Simulation summary

| Formula | Symmetry | Case | Theory | Remark | Result | experimental value |
|---|---|---|---|---|---|---|
| WMoSTe3 | P3m1 | As substituting for S, 1 in 4 | optB88-vdW | doubtful: it includes the strain energy of another functional's geometry | substitution energy E_sub 1.5 eV | - |
| NbW₄ | I4/mmm, No. 139 | neutral missing W atom (v_W) (next to 4 Nb and 4 W), 25-atom cell | r2SCAN | - | average displacement of first-nearest-neighbor atoms away from the defect site -0.049 Å; largest displacement of a host atom 0.065 Å | - |
| HfS₂Se₂Ti | Pm, No. 6 | N dopant on a S site (N_S) (next to 2 Hf and 1 Ti), 1 in 8 | rev-vdW-DF2 | doubtful: it includes the strain energy of another functional's geometry | substitution energy E_sub 0.9 eV | - |
| In3GaP4 | Cm | (010) surface, 10.2 Å film | r2SCAN | - | electron affinity χ 4.1 eV | - |
| S₇SeSn₃Ti | - | Sb dopant on a Sn site (Sb_Sn) (next to 5 S and 1 Se) in a sheet, 16.7% Sb | LDA | - | workfunction 6.1 eV | - |
| AsGa₂In₃P₄ (112̄0) | R3m, No. 160 | 8.2 Å film | PBE | - | surface formation energy 0.5 J/m² | - |
| PtSi₄TiZr₂ | Pm, No. 6 | neutral missing Si atom (v_Si) (next to 2 Pt, 2 Si, 2 Ti and 3 Zr), 32-atom cell | r2SCAN | doubtful: the average over energy may be far from the value at the Fermi level itself, and can even change the other way | average DOS within approximately ±0.4 eV of the Fermi level 0.505 states/eV per atom | - |
| rutile-type F₂Mn | - | Fe dopant on a Mn site (Fe_Mn), 1 in 8 | PBEsol | - | calculated maximum bandgap in the neighbourhood of the Fermi energy 1.121 eV; calculated energy gap between occupied and unoccupied states 0.213 eV | undoped F2Mn (rutile, P42/mnm): band gap = 9.0 eV |
| BiSbSe₂Te | P2/m, No. 10 | sheet, 1 layer | SevenNet-0+D3(BJ) (machine-learned potential) | - | cleaving energy 0.5 J/m² | - |
| Ba₃Si₈Sr | R32, No. 155 | - | PET-MAD-S 1.6 (machine-learned potential) | - | formation energy -0.4 eV atom⁻¹ | - |
| SSeTe₂Zn₄ | Amm2, No. 38 | Cu dopant on a Zn site (Cu_Zn) (next to 2 Se and 2 Te), 25% Cu | PBE | - | lattice parameter a 4.109 Å; b-axis lattice constant 8.015 Å; c-axis lattice parameter 11.98 Å; average nearest-neighbor distance at the 4-coordinate dopant site 2.485 Å; relative variation of the volume per atom -3.614 % | - |
| CsCl-type CsI (110) | - | 19.1 Å film | PBE | - | electron affinity χ 1.4 eV | CsI (Pm-3m): electron affinity = 0.1 eV |
| Bi₂Fe₂Rb | I4/mmm, No. 139 | - | PBEsol | - | bulk modulus B 44 GPa | - |
| AgAl₂Co | P4/mmm, No. 123 | neutral Al on the Co site (Al_Co), under -2.4% of biaxial strain in the (001) plane (on the ordered crystal's own axes), 32-atom cell | PBEsol | - | average displacement of first-nearest-neighbor atoms away from the defect site 0.127 Å; largest displacement of a host atom 0.133 Å | - |
| WSSe | P3m1 | As substituting for Se (site 2 of 4), 1 in 12 | r2SCAN+D3(BJ) | doubtful | cell spin magnetic moment 0.250 Bohr magnetons; maximum local spin moment 0.037 Bohr magnetons | - |
| MoTe₄W | Pmmn, No. 59 | sheet, 4 layers | r2SCAN+rVV10 | - | electron affinity χ 3.9 eV | - |
| 1T'-MoTe₂ | - | - | LDA | doubtful: it includes the strain energy of another functional's geometry | formation energy -0.2 eV atom⁻¹ | formation enthalpy = -84 kJ/mol (powder, 298.15 K, quoted from O'Hare and Hope) |
| CHf₂N | P3̄m1, No. 164 | neutral missing C atom (v_C), 36-atom cell | r2SCAN | - | average DOS within approximately ±0.4 eV of the Fermi level 0.258 states/eV per atom | - |
| HfSe₄Ta | P3̄m1, No. 164 | neutral missing Hf atom (v_Hf), 24-atom cell, from the pure elements | PET-OMat-S (machine-learned potential) | doubtful: it includes the strain energy of another functional's geometry | E_f 6.1 eV | - |
| cubic elpasolite Cs₂F₆NaY | - | S dopant on a F site (S_F), 8.33% S | PBEsol | - | cell spin magnetic moment 1 Bohr magnetons; maximum local spin moment 0.955 Bohr magnetons | - |
| AlAs₂Ga₃N₂ | Cmm2, No. 35 | - | LDA | doubtful | average DOS within approximately ±0.4 eV of the Fermi level 0.128 states/eV per atom | - |
| NiSb₂ (010) | Pnnm, No. 58 | 12.8 Å film | PBE | - | workfunction 4.5 eV | - |
| MoN₃W₂ | P6̄2m, No. 189 | - | PET-MAD-S 1.6 (machine-learned potential) | - | volume 10 Å³ per atom | - |
| GeSi | Pnma, No. 62 | - | AM05 | - | calculated bandgap energy 0.2 eV | Si0.5Ge0.5 (alloy, amorphous): optical gap = 1.43 eV (film, hydrogenated a-Si,Ge:H, about 50 at.% Ge, magnetron sputtered, Tauc plot) |